First-principles data

Compound, Space group, System, Method, Remark, Result, measured
Sr2CN2F2, "P-3m1, trigonal", -0.5% axial strain in the [1-100] direction, WC, -, volume 16.5 Å^3/atom, -
Cu2MgSiSeSTe2, Cm, -, HSE12+SOC, -, polycrystalline longitudinal sound velocity 4.334 km s⁻¹; polycrystalline transverse sound velocity 2.283 km s⁻¹; Debye characteristic temperature from elastic data 263.6 K, -
CdIrF6, R-3, -, PBEsol, -, elastic tensor component C13 24.45 GPa; elastic tensor component C33 55.42 GPa; elastic tensor component C44 25.75 GPa; max. atomic spin moment m_s 0.552 Bohr magnetons; Hill-averaged Poisson ratio 0.266; polycrystalline longitudinal sound velocity 2.626 km s⁻¹, -
indium aluminum sulfide (InAl2S3), "C2/m, monoclinic", -, MGGAC, -, computed direct band gap 2.733 eV, -
TiNb2Ni2Ru intermetallic, "I4/mmm, tetragonal", -, PET-OMat-S (machine-learned potential), -, formation energy from the elements -0.26 eV per atom, -
silver bismuth sulfide (AgBi3S6), "P-1, triclinic", -, PET-OMAD-S (machine-learned potential), -, volume 24.1 Å^3/atom, -
BaSnTeO6, P-6c2, -, DD-r2SCANH, -, computed VBM–CBM gap 6.08 eV, -
Hf4Ni intermetallic, "I4/m, tetragonal", under an applied pressure of 6 GPa, PBEsol, -, D(E) averaged from about 0.2 eV below to about 0.2 eV above E_F 1.135 states/eV per atom, -
TiNb2Ir9 intermetallic, "P-3m1, trigonal", -, r2SCAN, -, bulk modulus 335 GPa, -
zirconium copper germanide (ZrCu2Ge), "Fm-3m, cubic", -, PBEsol, without LO-TO splitting, highest Γ-point phonon frequency 194 1/cm, -
KMgBi intermetallic, "P4/nmm, tetragonal", under an applied pressure of 8 GPa, LDA, -, volume 25.9 Å^3/atom, -
VSn intermetallic, "P6/mmm, hexagonal", -, LAK, -, volume 20.6 Å^3/atom, -
Ta6GeSi2, "P-62m, hexagonal", -, HSEsol, -, computed VBM–CBM gap 0.00 eV, -
Ta2TiGeSi5, C2, -, PBEsol+DMFT, -, computed VBM–CBM gap 0.00 eV, -
Mg2Sc3TiC2Sn2, Fmmm, -, PBEsol, -, polycrystalline longitudinal sound velocity 6.712 km s⁻¹; polycrystalline transverse sound velocity 4.178 km s⁻¹; Debye characteristic temperature from elastic data 532.7 K, -
BaIn2TeSe3, "C2, monoclinic", -2% isotropic strain within the (100) plane, HISS+SOC, -, computed direct band gap 2.758 eV, -
PCl3, P63, -, HSE06+D3, -, a 6.694 Å; c-axis lattice parameter 6.811 Å; volumetric mass density 1.725 g/cm^3; mean NN distance 2.042 Å; distance from chlorine to the closest atom in its first coordination shell 2.042 Å; longest Cl–neighbour distance in the first coordination sphere 2.042 Å, -
HgZn7S6Te2, "P3m1, trigonal", "+3% equibiaxial strain in (0001), other strain components zero", r2SCAN+SOC, -, computed direct band gap 0.195 eV, -
HfGeP, "P4/nmm, tetragonal", -, revTPSS, doubtful: it includes the strain energy of another functional's geometry, formation energy from the elements -0.82 eV per atom, -
calcium palladium aluminum germanide (CaPdAlGe), "R3m, rhombohedral", -, r2SCAN+D3(BJ)-ATM, -, D(E) averaged from about 0.2 eV below to about 0.2 eV above E_F 0.507 states/eV per atom; average electron speed at the Fermi level 5.201 10⁵ m/s; isotropically averaged Drude plasma energy 4.725 eV; Drude ħω_p (ab-plane component) 4.931 eV; unscreened plasma frequency along c 4.282 eV; (ρλ)_avg over directions 13.44 10⁻¹⁶ Ω m², -
indium gallium phosphide (In3GaP4), "Pm, monoclinic", -, SevenNet-0 (machine-learned potential), -, volume 24.9 Å^3/atom, -
LiTiCu4 intermetallic, "F-43m, cubic", -, LDA, -, D(E) averaged from about 0.2 eV below to about 0.2 eV above E_F 0.768 states/eV per atom, -
potassium indium thallium iodide (K2InTlI6), "R3, rhombohedral", -, r2SCAN, -, volume 45.7 Å^3/atom, -
ZrS3, P21/m, +2.25% uniaxial strain along [100], MACE-MPA-0+D3(BJ) (machine-learned potential), without LO-TO splitting, highest Γ-point phonon frequency 495 1/cm, unstrained ZrS3 (P21/m): highest zone-centre phonon = 530 cm⁻¹ (Raman)